Computed values

Compound; Space group; Case; Theory; Remark; Result; experiment
ordered W0.75Mo0.25O3; P4, no. 75; -2% (100) biaxial strain; PBEsol; -; "lattice parameter c 7.764 Å; calculated density 6.678 g cm⁻³; average nearest-neighbor distance 1.818 Å; min. Mo–1NN distance 1.732 Å; first-shell Mo bond distance (max.) 1.896 Å; out-of-plane strain ε_⊥ for the (100) orientation 0.534 %"; -
ordered In0.2Ga0.8P0.6As0.4; R3m, no. 160; -1% (10-10) biaxial strain; PBEsol; -; "lattice parameter c 48.21 Å; calculated density 4.840 g cm⁻³; average nearest-neighbor distance 2.375 Å; min. P–1NN distance 2.328 Å; first-shell P bond distance (max.) 2.477 Å; out-of-plane strain ε_⊥ for the (10-10) orientation 0.647 %"; -
beta-Si3N4; -; -1.6% (10-10) biaxial strain; PBEsol; -; "lattice parameter c 2.864 Å; calculated density 3.245 g cm⁻³; average nearest-neighbor distance 1.724 Å; min. Si–1NN distance 1.722 Å; first-shell Si bond distance (max.) 1.740 Å; out-of-plane strain ε_⊥ for the (10-10) orientation 1.189 %"; unstrained Si3N4 (β, P63/m): a = 7.595, c = 2.902 Å (X-ray diffraction), density = 3.19 g/cm³ (theoretical pore-free density)
LaLuAl2O6; I-42m, no. 121; +1.2% (100) biaxial strain; PBEsol; -; "lattice parameter c 7.607 Å; calculated density 7.342 g cm⁻³; average nearest-neighbor distance 1.998 Å; min. O–1NN distance 1.900 Å; first-shell O bond distance (max.) 1.913 Å; out-of-plane strain ε_⊥ for the (100) orientation -0.802 %"; -
La4Zr3O12; R-3, no. 148; +1.6% (10-10) biaxial strain; PBE; -; "lattice parameter c 27.38 Å; calculated density 6.227 g cm⁻³; average nearest-neighbor distance 2.162 Å; min. O–1NN distance 2.069 Å; first-shell O bond distance (max.) 2.455 Å; out-of-plane strain ε_⊥ for the (10-10) orientation -1.165 %"; -
NbAs; I41md, no. 109; +1.5% (100) biaxial strain; PBEsol; -; "lattice parameter c 11.77 Å; calculated density 8.006 g cm⁻³; average nearest-neighbor distance 2.615 Å; min. Nb–1NN distance 2.611 Å; first-shell Nb bond distance (max.) 2.624 Å; out-of-plane strain ε_⊥ for the (100) orientation -1.386 %"; "unstrained NbAs (I41md): a = 3.453, c = 11.672 Å; unstrained NbAs (tetragonal, I41md): density = 7.93 g/cm³"
Ni2MnGa; I4/mmm; +3% uniaxial strain along [100]; PBEsol; -; "lattice parameter c 6.490 Å; calculated density 8.594 g cm⁻³; average nearest-neighbor distance 2.477 Å; min. Ni–1NN distance 2.475 Å; first-shell Ni bond distance (max.) 2.685 Å; strain averaged over the two transverse directions -1.039 %"; "unstrained Ni2MnGa (cubic austenite, Fm-3m): density = 8.1 g/cm³ (single crystal, composition close to stoichiometric); unstrained Ni2MnGa (non-modulated tetragonal martensite, I4/mmm): a = 3.852, c = 6.58 Å"
Co2NiMn; I4/mmm, no. 139; -; PBE; doubtful; lattice parameter c 7.357 Å; -
Nb5N6; P63/mcm; -2.4% biaxial strain in the (10-10) plane; PBE; -; "lattice parameter c 10.15 Å; calculated density 7.640 g cm⁻³; average nearest-neighbor distance 2.119 Å; min. Nb–1NN distance 2.102 Å; first-shell Nb bond distance (max.) 2.199 Å; out-of-plane strain ε_⊥ for the (10-10) orientation 1.790 %"; unstrained Nb5N6 (P63/mcm): a = 5.193, c = 10.38 Å (diffraction)
YNi2Si2; I4/mmm, no. 139; [100] axis strained uniaxially by -0.8%; PBEsol; -; "lattice parameter c 9.491 Å; calculated density 5.997 g cm⁻³; average nearest-neighbor distance 2.423 Å; min. Y–1NN distance 3.018 Å; first-shell Y bond distance (max.) 3.086 Å; strain averaged over the two transverse directions 0.216 %"; unstrained YNi2Si2 (I4/mmm): a = 3.955, c = 9.568 Å (powder, X-ray diffraction)
MnFeAl2; P4/mmm, no. 123; [100] axis strained uniaxially by -1.5%; PBEsol; -; "lattice parameter c 5.979 Å; calculated density 5.670 g cm⁻³; average nearest-neighbor distance 2.474 Å; min. Mn–1NN distance 2.568 Å; first-shell Mn bond distance (max.) 2.989 Å; strain averaged over the two transverse directions 0.485 %"; -
6H-SiC; P63mc; +2% biaxial strain in the (10-10) plane; PBE; -; "lattice parameter c 15.48 Å; calculated density 3.070 g cm⁻³; average nearest-neighbor distance 1.901 Å; min. C–1NN distance 1.900 Å; first-shell C bond distance (max.) 1.936 Å; out-of-plane strain ε_⊥ for the (10-10) orientation -0.606 %"; "unstrained SiC (6H, P63mc): density = 3.21 g/cm³ (calculated from cell, X-ray); unstrained SiC (α, P63mc): a = 3.082, c = 15.112 Å"
Sr2AlNbO6; P4/mmm, no. 123; [100] axis strained uniaxially by +0.75%; r2SCAN; -; "lattice parameter c 7.776 Å; calculated density 5.371 g cm⁻³; average nearest-neighbor distance 2.083 Å; min. O–1NN distance 1.935 Å; first-shell O bond distance (max.) 1.981 Å; strain averaged over the two transverse directions -0.179 %"; -
BaFeCoAs2; I-4m2; -2.4% biaxial strain in the (100) plane; PBE; -; "lattice parameter c 12.60 Å; calculated density 6.955 g cm⁻³; average nearest-neighbor distance 2.508 Å; min. As–1NN distance 2.296 Å; first-shell As bond distance (max.) 2.331 Å; out-of-plane strain ε_⊥ for the (100) orientation 1.531 %"; -
LaSi2NbO8; I-4m2, no. 119; +1.6% (100) biaxial strain; PBEsol; -; "lattice parameter c 6.082 Å; calculated density 4.770 g cm⁻³; average nearest-neighbor distance 1.750 Å; min. Si–1NN distance 1.645 Å; first-shell Si bond distance (max.) 1.674 Å; out-of-plane strain ε_⊥ for the (100) orientation -0.815 %"; -
LiOH; P4/nmm, no. 129; -; PBE+D3(BJ); doubtful; lattice parameter c 4.063 Å; a = 3.549, c = 4.334 Å (tetragonal, single crystal, single-crystal neutron diffraction)
ordered Sc0.5Al0.5N; R-3m, no. 166; -1% (10-10) biaxial strain; PBEsol; -; "lattice parameter c 14.53 Å; calculated density 4.324 g cm⁻³; average nearest-neighbor distance 2.091 Å; min. N–1NN distance 2.064 Å; first-shell N bond distance (max.) 2.188 Å; out-of-plane strain ε_⊥ for the (10-10) orientation 0.540 %"; -
CuMnSb; I-4m2, no. 119; -1% (100) biaxial strain; PBE; -; "lattice parameter c 5.993 Å; calculated density 7.150 g cm⁻³; average nearest-neighbor distance 2.618 Å; min. Cu–1NN distance 2.618 Å; first-shell Cu bond distance (max.) 2.636 Å; out-of-plane strain ε_⊥ for the (100) orientation 0.824 %"; -
ZrBeSi; P63/mmc; +1.5% biaxial strain in the (10-10) plane; r2SCAN; -; "lattice parameter c 7.358 Å; calculated density 4.776 g cm⁻³; average nearest-neighbor distance 2.372 Å; min. Zr–1NN distance 2.809 Å; first-shell Zr bond distance (max.) 2.852 Å; out-of-plane strain ε_⊥ for the (10-10) orientation -0.662 %"; unstrained ZrBeSi (filled NiAs type, P63/mmc): a = 3.71, c = 7.19 Å (X-ray diffraction), density = 4.95 g/cm³ (X-ray diffraction)
β-Ge3N4; -; [1-100] axis strained uniaxially by +3.6%; PBEsol; -; "lattice parameter c 3.071 Å; calculated density 5.186 g cm⁻³; average nearest-neighbor distance 1.842 Å; min. Ge–1NN distance 1.838 Å; first-shell Ge bond distance (max.) 1.872 Å; strain averaged over the two transverse directions -1.051 %"; "unstrained Ge3N4 (P63/m): a = 8.038, c = 3.074 Å (powder); unstrained Ge3N4 (rhombohedral, R-3): density = 5.25 g/cm³ (pycnometry)"
ordered Ba0.5Ca0.5F2; R-3m, no. 166; -; PBEsol; doubtful; lattice parameter c 20.00 Å; -
Fe5CoPtNi; P4/mmm, no. 123; [010] axis strained uniaxially by +0.8%; PBEsol; -; "lattice parameter c 7.238 Å; calculated density 10.48 g cm⁻³; average nearest-neighbor distance 2.480 Å; min. Pt–1NN distance 2.545 Å; first-shell Pt bond distance (max.) 2.645 Å; strain averaged over the two transverse directions -0.363 %"; -
Sb2Te3; R-3m, no. 166; [11-20] axis strained uniaxially by +1.5%; PBE+D3(BJ); -; "lattice parameter c 29.64 Å; calculated density 6.582 g cm⁻³; average nearest-neighbor distance 3.034 Å; min. Te–1NN distance 3.004 Å; first-shell Te bond distance (max.) 3.157 Å; strain averaged over the two transverse directions -0.500 %"; "unstrained Sb2Te3 (R-3m): a = 4.269, c = 30.479 Å (powder, 300 K, XRD Rietveld refinement); unstrained Sb2Te3 (rhombohedral, R-3m): density = 6.5 g/cm³"
Pb2HfTiO6; I4/m; -3% uniaxial strain along [100]; PBE; -; "lattice parameter c 8.233 Å; calculated density 9.315 g cm⁻³; average nearest-neighbor distance 2.119 Å; min. Pb–1NN distance 2.626 Å; first-shell Pb bond distance (max.) 3.127 Å; strain averaged over the two transverse directions 0.899 %"; -
Zr5Al2C3; R-3m, no. 166; -1.6% (11-20) biaxial strain; PBEsol; -; "lattice parameter c 50.61 Å; calculated density 5.740 g cm⁻³; average nearest-neighbor distance 2.394 Å; min. C–1NN distance 2.218 Å; first-shell C bond distance (max.) 2.362 Å; out-of-plane strain ε_⊥ for the (11-20) orientation 0.848 %"; -
ScIn2GaO6; R3; +1.5% biaxial strain in the (10-10) plane; PBEsol; -; "lattice parameter c 14.39 Å; calculated density 6.150 g cm⁻³; average nearest-neighbor distance 2.050 Å; min. Ga–1NN distance 1.970 Å; first-shell Ga bond distance (max.) 2.117 Å; out-of-plane strain ε_⊥ for the (10-10) orientation -1.338 %"; -
CsAgO; I4/mmm, no. 139; [100] axis strained uniaxially by +1.5%; PBEsol; -; "lattice parameter c 6.130 Å; calculated density 5.373 g cm⁻³; average nearest-neighbor distance 2.345 Å; min. Cs–1NN distance 2.953 Å; first-shell Cs bond distance (max.) 3.075 Å; strain averaged over the two transverse directions -0.441 %"; "unstrained CsAgO (I4/mmm): a = 10.243, c = 6.168 Å (diffraction); unstrained CsAgO (KAgO type, I-4): density = 5.26 g/cm³ (X-ray density)"
Y4Pd4AlBi; P4/m; -1.5% uniaxial strain along [100]; PBE; -; "lattice parameter c 3.910 Å; calculated density 7.573 g cm⁻³; average nearest-neighbor distance 2.840 Å; min. Y–1NN distance 2.860 Å; first-shell Y bond distance (max.) 3.455 Å; strain averaged over the two transverse directions 0.524 %"; -
ordered Hf0.5Zr0.5O2; P-4m2, no. 115; [100] axis strained uniaxially by +1%; PBE; -; "lattice parameter c 5.243 Å; calculated density 8.086 g cm⁻³; average nearest-neighbor distance 2.076 Å; min. Zr–1NN distance 2.070 Å; first-shell Zr bond distance (max.) 2.088 Å; strain averaged over the two transverse directions -0.343 %"; -
Sr2ZrRuO6; I4/m, no. 87; [100] axis strained uniaxially by +1%; PBE; -; "lattice parameter c 8.152 Å; calculated density 5.780 g cm⁻³; average nearest-neighbor distance 2.137 Å; min. Zr–1NN distance 2.078 Å; first-shell Zr bond distance (max.) 2.092 Å; strain averaged over the two transverse directions -0.285 %"; -
PtS; P42/mmc; +3% biaxial strain in the (100) plane; PBEsol; -; "lattice parameter c 6.250 Å; calculated density 9.994 g cm⁻³; average nearest-neighbor distance 2.331 Å; min. Pt–1NN distance 2.324 Å; first-shell Pt bond distance (max.) 2.353 Å; out-of-plane strain ε_⊥ for the (100) orientation -2.844 %"; "unstrained PtS (P42/mmc): density = 10.04 g/cm³ (298 K); unstrained PtS (tetragonal, B17, P42/mmc): a = 3.469, c = 6.109 Å"
Ta2NbN3; R32, no. 155; -1.6% (10-10) biaxial strain; LDA; -; "lattice parameter c 8.419 Å; calculated density 13.38 g cm⁻³; average nearest-neighbor distance 2.175 Å; min. Nb–1NN distance 2.181 Å; first-shell Nb bond distance (max.) 2.199 Å; out-of-plane strain ε_⊥ for the (10-10) orientation 1.036 %"; -